Calculated properties

Formula  Space group  Case  Functional  Remark  Result  expt.
trigonal intermetallic Ti<sub>2</sub>NbAl<sub>3</sub>  P-3m1  -  DFT (LDA)  -  density of states within about 0.2 eV of the Fermi level 0.654 states/eV per atom  -
(100)-oriented monoclinic zirconium diselenide surface  P2<sub>1</sub>/c  6.4 Å film  DFT-HSE06  -  calculated smallest direct gap 0.594 eV  bulk ZrSe2 (P-3m1): smallest direct gap = 1.61 eV
NiGe  -  (100) film, about 8 Å thick, with Al for the outermost Ge  DFT-PBE  doubtful  density of states within about 0.2 eV of the Fermi level 0.577 states/eV per atom  -
trigonal MgZn<sub>2</sub>S<sub>2</sub>Se  P3m1  -  PBEsol+D3(BJ)  -  mean electron effective mass 0.16 m_e  -
monoclinic Ge<sub>4</sub>Si  C2/m  substitutional arsenic impurity at the silicon site (AsSi), 16.7% As  MS2  -  calculated widest gap near the Fermi level 0.601 eV; calculated gap between filled and empty levels 0.000 eV  undoped Ge0.8Si0.2 (diamond, random alloy, Fd-3m): band gap = 0.85 eV (300 K)
monoclinic InGa<sub>5</sub>PAs<sub>5</sub>  Cm  neutral gallium vacancy (VGa) (site 3 of 5), 36-atom cell  PBEsol+D3(BJ)  -  calculated widest gap near the Fermi level 0.201 eV; calculated gap between filled and empty levels 0.000 eV  -
In2Al8P5Sb2As3  Cm  -  DFT-PBE  -  hole mass (harmonic mean over directions) 0.337 m_e; energy of mixing from In2Al8P5Sb5 and In2Al8P5As5 in the Cm structure 8.237 meV/atom  -
(11-20)-oriented rhombohedral LiGeSi surface  R3m  5.8 Å film  RPBE+D3  -  work function 3.88 eV  -
2H-indium arsenide  -  substitutional silicon impurity at the indium site (SiIn), 25% Si  DFT-PBEsol  -  lattice constant a 4.282 Å; lattice constant c 6.716 Å; mean distance from the doped site to its 4 nearest neighbours 2.485 Å; change in volume per atom -5.398 %  -
fcc cobalt  -  -  DFT-PBE  -  net magnetic moment 1.65 μB/atom  saturation moment per atom = 1.7 μB (fcc, approximate value)
tetragonal titanium nickel silicide (TiNiSi<sub>2</sub>)  P4/mmm  -  DFT-r2SCAN  -  density of states within about 0.4 eV of the Fermi level 0.458 states/eV per atom  -
orthorhombic Al<sub>4</sub>As<sub>3</sub>Sb  Pmm2  -  DFT-PBEsol  -  bulk modulus 67 GPa  -
phosphorus  -  two-dimensional crystal  DFT-PBEsol  -  electron affinity 4.31 eV  -
CuPt-ordered InGaAs2  R3m  (11-20) surface, 10.4 Å film  HSE03  -  electron affinity 3.96 eV  -
orthorhombic Cd<sub>2</sub>TeSe  Pmc2<sub>1</sub>  -  bond-order (force field)  -  energy of mixing from CdTe and CdSe in the P63mc structure 4.809 meV/atom  -
monoclinic lanthanum copper indium oxide (LaCu<sub>2</sub>InO<sub>4</sub>)  C2/m  (010) surface plane, 5.5 Å film  SevenNet-l3i5 (machine-learned potential)  -  surface energy 0.67 J/m2  -